Calculated properties

Q: What does r2SCAN+rVV10 give for wurtzite LiF (remark: without LO-TO splitting)?
A: The highest-frequency Γ mode without LO–TO splitting is 550 cm⁻¹.
As measured, LiF (Fm-3m) has a highest zone-centre phonon of 305.2 cm⁻¹.

Q: What does r2SCAN+rVV10 give for Ba(BH4)Br in R3m (remark: without LO-TO splitting)?
A: The highest-frequency Γ mode without LO–TO splitting is 2393 cm⁻¹.

Task: estimate the r2SCAN+rVV10 result for triclinic Pb$_{5}$Bi$_{2}$O$_{4}$F$_{8}$ in No. 2 (remark: without LO-TO splitting).
Answer: highest-frequency Γ mode without LO–TO splitting 588 cm⁻¹

Task: estimate the r2SCAN result for trigonal RbTlS in No. 156 (remark: without LO-TO splitting).
Answer: highest-frequency Γ mode without LO–TO splitting 210 cm⁻¹

Q: What does r2SCAN give for RbBO2 in Fd-3m (remark: without LO-TO splitting)?
A: The highest-frequency Γ mode without LO–TO splitting is 985 cm⁻¹.

Q: What does r2SCAN give for La2MgSnO6 in P21/c (remark: without LO-TO splitting)?
A: The highest-frequency Γ mode without LO–TO splitting is 655 cm⁻¹.
Experiment gives it a highest zone-centre phonon of 668.6 cm⁻¹ (powder, Raman).

Q: What does r2SCAN give for tetragonal LuGaF$_{6}$ in No. 132 (remark: without LO-TO splitting)?
A: The highest-frequency Γ mode without LO–TO splitting is 620 cm⁻¹.

Q: What does r2SCAN give for tetragonal Cu$_{2}$ZnZrTe$_{4}$ in No. 111 (remark: without LO-TO splitting)?
A: The highest-frequency Γ mode without LO–TO splitting is 252 cm⁻¹.

Task: estimate the r2SCAN+rVV10 result for monoclinic Tl$_{2}$Hg$_{3}$S$_{4}$ in No. 15 (remark: without LO-TO splitting).
Answer: highest-frequency Γ mode without LO–TO splitting 352 cm⁻¹

Q: What does r2SCAN+rVV10 give for K4CaBi2 in R-3m (remark: without LO-TO splitting)?
A: The highest-frequency Γ mode without LO–TO splitting is 162 cm⁻¹.

Q: What does r2SCAN+rVV10 give for kalsilite (KAlSiO$_{4}$) in No. 173 (remark: without LO-TO splitting)?
A: The highest-frequency Γ mode without LO–TO splitting is 1125 cm⁻¹.

Task: estimate the r2SCAN+rVV10 result for RbNaAl2Se4 in I422 (remark: without LO-TO splitting).
Answer: highest-frequency Γ mode without LO–TO splitting 410 cm⁻¹

Q: What does r2SCAN give for orthorhombic YPTe in No. 62 (remark: without LO-TO splitting)?
A: The highest-frequency Γ mode without LO–TO splitting is 398 cm⁻¹.

Q: What does r2SCAN+rVV10 give for tetragonal LiTlAl$_{2}$Te$_{4}$ in No. 97 (remark: without LO-TO splitting)?
A: The highest-frequency Γ mode without LO–TO splitting is 343 cm⁻¹.

Q: What does r2SCAN give for Zr3GeO8 in I-42m (remark: without LO-TO splitting)?
A: The highest-frequency Γ mode without LO–TO splitting is 763 cm⁻¹.

Q: What does r2SCAN give for monoclinic Na$_{4}$Ti$_{3}$OsO$_{12}$ in No. 7 (remark: without LO-TO splitting)?
A: The highest-frequency Γ mode without LO–TO splitting is 887 cm⁻¹.

Q: What does r2SCAN give for monoclinic RbVB$_{2}$O$_{6}$ in No. 14 (remark: without LO-TO splitting)?
A: The highest-frequency Γ mode without LO–TO splitting is 1446 cm⁻¹.

Q: What does r2SCAN+rVV10 give for hexagonal BaSrTh$_{2}$N$_{4}$ in No. 194 (remark: without LO-TO splitting)?
A: The highest-frequency Γ mode without LO–TO splitting is 507 cm⁻¹.

Q: What does r2SCAN give for tetragonal K$_{2}$LiVO$_{4}$ in No. 82 (remark: without LO-TO splitting)?
A: The highest-frequency Γ mode without LO–TO splitting is 847 cm⁻¹.

Q: What does r2SCAN give for monoclinic FePTe in No. 14 (remark: without LO-TO splitting)?
A: The highest-frequency Γ mode without LO–TO splitting is 424 cm⁻¹.

Task: estimate the r2SCAN result for orthorhombic LiBF$_{4}$ in No. 63 (remark: without LO-TO splitting).
Answer: highest-frequency Γ mode without LO–TO splitting 1112 cm⁻¹

Q: What does r2SCAN give for orthorhombic Lu$_{3}$GaZr$_{2}$F$_{20}$ in No. 31 (remark: without LO-TO splitting)?
A: The highest-frequency Γ mode without LO–TO splitting is 636 cm⁻¹.

Task: estimate the r2SCAN result for monoclinic Mg$_{2}$NbN$_{3}$ in No. 8 (remark: without LO-TO splitting).
Answer: highest-frequency Γ mode without LO–TO splitting 708 cm⁻¹

Q: What does r2SCAN give for monoclinic Na$_{5}$LuW$_{4}$O$_{16}$ in No. 12 (remark: without LO-TO splitting)?
A: The highest-frequency Γ mode without LO–TO splitting is 993 cm⁻¹.
In experiments on Na5LuW4O16 (I41/a), the highest zone-centre phonon is 935 cm⁻¹ (powder, ATR-FTIR).